Benchmark for cubic BaZrO3 (Pm-3m)

Band gap. Calculations give 5.45 eV with PBE0, 3.10 eV with PBEsol+SOC, 4.71 eV with HSE, 4.66 eV with HSEsol, 5.14 eV with G₀W₀@r2SCAN, on the r2SCAN structure, 4.84 eV with GW (G₀W₀@LDA), 3.17 eV with GGA-PBE, 5.88 eV with QSGW with the vertex, on the r2SCAN structure, 5.16 eV with GW (G₀W₀@r2SCAN), 5.18 eV with GW (G₀W₀@HSE06), 3.16 eV with GGA-PBEsol, 3.70 eV with r2SCAN with spin-orbit coupling, on the r2SCAN structure, 3.22 eV with vdW-DF3-opt2 and 4.13 eV with mBJ. Experiment gives 4.93 eV (powder, diffuse reflectance).

Lattice thermal conductivity at 300 K. Calculations give 36.3 W/(m K) with Slack's formula on r2SCAN's elastic constants. In the lab it is 7.5 W/(m K) (thermal conductivity, 300 K).

Density. Calculations give 6.375 g/cm³ with LDA, 6.37 g/cm³ with HSEsol, 6.277 g/cm³ with GGA-PBEsol, 6.06 g/cm³ with B3LYP, 6.23 g/cm³ with PBE0, 6.22 g/cm³ with r2SCANh, 6.27 g/cm³ with r2SCAN0, 6.23 g/cm³ with HSE, 6.38 g/cm³ with HSE06+D3, 6.176 g/cm³ with r²SCAN, 6.23 g/cm³ with r2SCAN+rVV10 and 6.067 g/cm³ with GGA-PBE. Experiment gives 6.24 g/cm³ (cubic perovskite) and 6.26 g/cm³ (cubic, theoretical (X-ray) density).

Lattice constant a. Calculations give 4.205 Å with r²SCAN, 4.189 Å with vdW-DF-cx, 4.194 Å with r2SCAN+D3, 4.229 Å with GGA-PBE, 4.242 Å with rVV10, 4.162 Å with HSEsol, 4.182 Å with GGA-PBEsol, 4.184 Å with r2SCAN0, 4.192 Å with HSE, 4.261 Å with RPBE, 4.216 Å with optB88-vdW, 4.203 Å with SCAN, 4.153 Å with LDA and 4.192 Å with PBE0. Measurements give 4.193 Å (cubic perovskite).

Electronic dielectric constant. Calculations give 4.25 with HSE, 4.48 with r2SCAN+D3, 4.938 with SG4, 4.86 with PBE+D3, 4.48 with r²SCAN, 4.48 with r2SCAN, on the r2SCAN+rVV10 structure, 4.922 with LDA, 4.22 with PBE0, 4.87 with GGA-PBE, 4.933 with GGA-PBEsol, 4.21 with B3LYP, 4.85 with revPBE+D3, 4.48 with r2SCAN, on the r2SCAN+D4 structure and 4.14 with r2SCAN with independent particles and HSE06's gap. In the lab it is 4.

Young's modulus. Calculations give 219 GPa with vdW-DF2, 257 GPa with r2SCANh, 251 GPa with SCAN, 250 GPa with WC, 240 GPa with optB88-vdW, 244 GPa with LAK, 253 GPa with HSE, 245.6 GPa with GGA-PBEsol, 238 GPa with PBE+D3, 230.6 GPa with GGA-PBE, 250 GPa with r²SCAN, 227.6 GPa with PET-OMat-S (machine-learned potential), 241 GPa with B3LYP and 260 GPa with LDA. Measurements give 240.5 GPa (polycrystal, 96% dense, 298 K) and 243 GPa.